Simulation summary

crystal  space group  system  theory  remark  result  observed
NiAs-type CuSn  -  -  PBEsol  -  DOS near E<sub>F</sub> (about ±0.2 eV) 0.309 states/eV per atom; mean Fermi velocity ⟨v<sub>F</sub>⟩ 11.82 10⁵ m/s; Drude ħω_p (rms average over x, y and z) 8.251 eV; intraband plasma energy for polarisation parallel to the basal plane 8.571 eV; ħω_p,c 7.572 eV; directionally averaged resistivity–mean free path product 8.853 10⁻¹⁶ Ω m²  -
HfRh<sub>3</sub>  Pm-3m, no. 221  -  SCAN  -  DOS near E<sub>F</sub> (about ±0.2 eV) 0.799 states/eV per atom; mean Fermi velocity ⟨v<sub>F</sub>⟩ 4.678 10⁵ m/s  -
C49 Si<sub>2</sub>Ti  Cmcm, no. 63  -  vdW-DF-cx  -  DOS near E<sub>F</sub> (about ±0.2 eV) 0.266 states/eV per atom  -
alpha-Al  -  -  LDA  -  DOS near E<sub>F</sub> (about ±0.2 eV) 0.385 states/eV per atom; mean Fermi velocity ⟨v<sub>F</sub>⟩ 15.06 10⁵ m/s; Drude ħω_p (rms average over x, y and z) 12.60 eV; directionally averaged resistivity–mean free path product 4.922 10⁻¹⁶ Ω m²  plasma energy = 12.5 eV (Drude fit to optical data), product of resistivity and mean free path = 7.6 10⁻¹⁶ Ω m² (single crystal, by Fuchs' model, residual resistivity against thickness)
CTiZr  R3m, no. 160  -  WC  -  DOS near E<sub>F</sub> (about ±0.2 eV) 0.564 states/eV per atom; mean Fermi velocity ⟨v<sub>F</sub>⟩ 3.138 10⁵ m/s  -
Ti2TaRu3  P4/mmm  -  PBEsol  doubtful  DOS near E<sub>F</sub> (about ±0.2 eV) 0.539 states/eV per atom  -
L12 Ni<sub>3</sub>Si  -  uniaxial [110] strain of -2.4%, laterally clamped  PBEsol  doubtful  DOS near E<sub>F</sub> (about ±0.2 eV) 0.440 states/eV per atom  -
B2 MgY  Pm-3m, no. 221  uniaxial [110] strain of +2.4%, laterally clamped  PBE  -  DOS near E<sub>F</sub> (about ±0.2 eV) 1.247 states/eV per atom; mean Fermi velocity ⟨v<sub>F</sub>⟩ 2.933 10⁵ m/s  -
hexagonal B<sub>2</sub>Re  -  external pressure of 8 GPa  PBEsol  -  DOS near E<sub>F</sub> (about ±0.2 eV) 0.207 states/eV per atom; Drude ħω_p (rms average over x, y and z) 6.259 eV; intraband plasma energy for polarisation parallel to the basal plane 4.650 eV; ħω_p,c 8.618 eV; directionally averaged resistivity–mean free path product 10.56 10⁻¹⁶ Ω m²; resistivity–mean free path product in the basal plane 16.89 10⁻¹⁶ Ω m²  -
Cu<sub>2</sub>TaTi  Pmmm, no. 47  -  vdW-DF2  -  DOS near E<sub>F</sub> (about ±0.2 eV) 1.071 states/eV per atom; mean Fermi velocity ⟨v<sub>F</sub>⟩ 3.595 10⁵ m/s  -
Pd<sub>2</sub>Si<sub>2</sub>Y  I4/mmm, no. 139  -  PBEsol  -  DOS near E<sub>F</sub> (about ±0.2 eV) 0.510 states/eV per atom; Voigt–Reuss–Hill shear modulus 58.45 GPa; isotropic Young's modulus in the Voigt–Reuss–Hill (VRH) scheme 154.5 GPa; elastic stiffness c11 213.0 GPa; elastic stiffness c12 74.81 GPa; elastic stiffness c13 128.6 GPa  -
φ-AgIn<sub>2</sub>  I4/mcm, no. 140  -  PBEsol  -  DOS near E<sub>F</sub> (about ±0.2 eV) 0.390 states/eV per atom  -
CrB  I41/amd  on the lattice of WB  PBEsol  -  DOS near E<sub>F</sub> (about ±0.2 eV) 0.822 states/eV per atom  -
Cu<sub>2</sub>HfIn  Fm-3m, no. 225  -  PBEsol  -  DOS near E<sub>F</sub> (about ±0.2 eV) 0.319 states/eV per atom; mean Fermi velocity ⟨v<sub>F</sub>⟩ 7.395 10⁵ m/s; Voigt–Reuss–Hill shear modulus 56.08 GPa; isotropic Young's modulus in the Voigt–Reuss–Hill (VRH) scheme 148.3 GPa; elastic stiffness c11 181.1 GPa; elastic stiffness c12 117.4 GPa  -
cubic Laves phase Ir<sub>2</sub>Y  -  -  PBE  -  DOS near E<sub>F</sub> (about ±0.2 eV) 0.594 states/eV per atom  -
C<sub>2</sub>HfTaV  R3m, no. 160  -  PBEsol  -  DOS near E<sub>F</sub> (about ±0.2 eV) 0.395 states/eV per atom; Drude ħω_p (rms average over x, y and z) 2.639 eV; intraband plasma energy for polarisation parallel to the basal plane 2.664 eV; ħω_p,c 2.586 eV; directionally averaged resistivity–mean free path product 20.53 10⁻¹⁶ Ω m²; resistivity–mean free path product in the basal plane 19.61 10⁻¹⁶ Ω m²  -
PdTe2  P-3m1  at 1 GPa  r2SCAN  -  DOS near E<sub>F</sub> (about ±0.2 eV) 0.461 states/eV per atom; mean Fermi velocity ⟨v<sub>F</sub>⟩ 6.655 10⁵ m/s; Drude ħω_p (rms average over x, y and z) 5.512 eV; intraband plasma energy for polarisation parallel to the basal plane 5.682 eV; ħω_p,c 5.155 eV; directionally averaged resistivity–mean free path product 13.70 10⁻¹⁶ Ω m²  PdTe2 (P-3m1) at ambient pressure: plasma energy = 4.5 eV (in the basal plane, 10 K, infrared reflectivity); PdTe2 (P-3m1): plasma energy = 4.5 eV (roughly, in the basal plane, at a low temperature, from the optical conductivity's spectral weight, on a single crystal)
Al2Pt  I4/mmm  -  PBEsol  -  DOS near E<sub>F</sub> (about ±0.2 eV) 0.239 states/eV per atom; mean Fermi velocity ⟨v<sub>F</sub>⟩ 9.525 10⁵ m/s; Voigt–Reuss–Hill shear modulus 45.29 GPa; isotropic Young's modulus in the Voigt–Reuss–Hill (VRH) scheme 124.0 GPa; Voigt-Reuss-Hill Poisson ratio ν<sub>VRH</sub> 0.369  -
AlB2-type B<sub>2</sub>Zr  P6/mmm, no. 191  external pressure of 5 GPa  RPBE  -  DOS near E<sub>F</sub> (about ±0.2 eV) 0.099 states/eV per atom; Drude ħω_p (rms average over x, y and z) 4.445 eV; intraband plasma energy for polarisation parallel to the basal plane 4.500 eV; ħω_p,c 4.333 eV; directionally averaged resistivity–mean free path product 22.66 10⁻¹⁶ Ω m²; resistivity–mean free path product in the basal plane 22.17 10⁻¹⁶ Ω m²  -
TaZrC2  P4/mmm  -  PBE  -  DOS near E<sub>F</sub> (about ±0.2 eV) 0.281 states/eV per atom; mean Fermi velocity ⟨v<sub>F</sub>⟩ 7.625 10⁵ m/s  -
rock-salt SSc  Fm-3m, no. 225  +3% biaxial strain parallel to (111)  PBE  -  DOS near E<sub>F</sub> (about ±0.2 eV) 0.509 states/eV per atom; mean Fermi velocity ⟨v<sub>F</sub>⟩ 7.273 10⁵ m/s; Drude ħω_p (rms average over x, y and z) 6.488 eV; intraband plasma energy for polarisation parallel to the basal plane 6.457 eV; ħω_p,c 6.550 eV; directionally averaged resistivity–mean free path product 9.009 10⁻¹⁶ Ω m²  -
LaZn  Pm-3m, no. 221  external pressure of 4 GPa  PBEsol  -  DOS near E<sub>F</sub> (about ±0.2 eV) 0.949 states/eV per atom; mean Fermi velocity ⟨v<sub>F</sub>⟩ 4.680 10⁵ m/s; Voigt–Reuss–Hill shear modulus 28.43 GPa; isotropic Young's modulus in the Voigt–Reuss–Hill (VRH) scheme 74.93 GPa; elastic stiffness c11 86.40 GPa; elastic stiffness c12 59.73 GPa  -
AlNbNiRu  P4mm, no. 99  -  PBE  -  DOS near E<sub>F</sub> (about ±0.2 eV) 0.858 states/eV per atom; mean Fermi velocity ⟨v<sub>F</sub>⟩ 3.434 10⁵ m/s  -
B<sub>6</sub>Y  Pm-3m, no. 221  +4.5% biaxial strain parallel to (001)  r2SCAN  -  DOS near E<sub>F</sub> (about ±0.2 eV) 0.130 states/eV per atom; elastic strain energy 55.98 meV atom⁻¹; average in-plane normal stress (+ tensile, − compressive) 18.59 GPa  -